Computed values

bcc gold by r2SCAN -> calculated bandgap 0.0 eV [measured: Au (phase not stated): band gap 0 eV (a metal, no gap)]
Na₃SeS₂ (P-62m) by HSE06 -> calculated bandgap 1.3 eV
Ac₂AlSn (Fm-3m) by r2SCAN -> calculated bandgap 0.0 eV
WMn₄SiB₂ (I4/mcm) by r2SCAN -> calculated bandgap 0.0 eV
NbVNi₂Pt₂ (P4/mmm), spin polarization neglected by r2SCAN -> calculated bandgap 0.0 eV
NH₄VHCl₂ (P2₁/m) by r2SCAN+rVV10 -> calculated bandgap 2.5 eV
KGe₂Te₂ (P-3m1) by r2SCAN+rVV10 -> calculated bandgap 0.0 eV
Cs₂BiCuCl₆ (P4/mmm) by HSEsol -> calculated bandgap 0.8 eV
Rb₃CuO₂ (P4₂/mnm) by HSE06 -> calculated bandgap 3.0 eV
Tl2Cu2SnS4 (Ibam) by HSE06 -> calculated bandgap 1.0 eV [measured: band gap 1.4 eV (powder)]
HfMoO₄(TeO₃) (P3m1) by HSE06 -> calculated bandgap 4.9 eV
AuCdSi₃As₅ (P1) by HSE06 -> calculated bandgap 0.8 eV
Hg₃S₂Cl₂ (C222) by HSE06 -> calculated bandgap 3.3 eV [measured: Hg3S2Cl2 (I213): band gap 2.56 eV (indirect)]
BaSeO3 (P21/m) by DD-r2SCANH with spin-orbit coupling -> calculated bandgap 6.9 eV
LiZn₂BO₄ (Pc) by HSE06 -> calculated bandgap 4.8 eV
Mg₂P₃Br (C2/c) by r2SCANh -> calculated bandgap 2.5 eV